{"formula": "NaNbNCl", "sg": "P-6m2", "xc": "PBEsol", "mean atomic volume [Å^3/atom]": 14.7}
{"formula": "RuCuGa4 intermetallic", "sg": "Pmmm", "case": "(001) biaxial strain, ε = +0.75%", "xc": "LDA", "mean atomic volume [Å^3/atom]": 15.1}
{"formula": "InGe2TaTe8", "sg": "Cm", "case": "-0.75% uniaxial strain along [010]", "xc": "rev-vdW-DF2", "mean atomic volume [Å^3/atom]": 30.7}
{"formula": "InGaPSb", "sg": "R3m", "case": "(0001) biaxial strain, ε = -1%", "xc": "PBEsol", "mean atomic volume [Å^3/atom]": 26.6}
{"formula": "BaCaHf2O6 (barium calcium hafnium oxide)", "sg": "I4mm", "xc": "MACE-MPA-0 (machine-learned potential)", "mean atomic volume [Å^3/atom]": 14.5}
{"formula": "WReS2Se2", "sg": "P-6m2", "case": "(0001) biaxial strain, ε = +1.5%", "xc": "r2SCAN+rVV10", "mean atomic volume [Å^3/atom]": 19.3}
{"formula": "M'-LuTaO4", "sg": "P2/c", "case": "at 5 GPa", "xc": "PBE", "mean atomic volume [Å^3/atom]": 11.9, "experimental value": "LuTaO4 (P2/c) at ambient pressure: volume = 11.92 Å³/atom (diffraction)"}
{"formula": "LaAu", "sg": "Cmcm", "xc": "r²SCAN", "mean atomic volume [Å^3/atom]": 27.7}
{"formula": "Hg3STe2", "sg": "P3m1", "xc": "PET-OMAD-S (machine-learned potential)", "mean atomic volume [Å^3/atom]": 31.4}
{"formula": "HfTiSe4", "sg": "I-4m2", "case": "at 5 GPa", "xc": "CHGNet 0.3.0 (machine-learned potential)", "mean atomic volume [Å^3/atom]": 21.7}
{"formula": "KTi2TaO6 (potassium titanium tantalum oxide)", "sg": "P4mm", "case": "pressure: 10 GPa", "xc": "r²SCAN", "remark": "not the ground state", "mean atomic volume [Å^3/atom]": 11.7}
{"formula": "Mn6O", "sg": "P-31m", "case": "+1.5% uniaxial strain along [0001]", "xc": "r²SCAN", "mean atomic volume [Å^3/atom]": 10.0}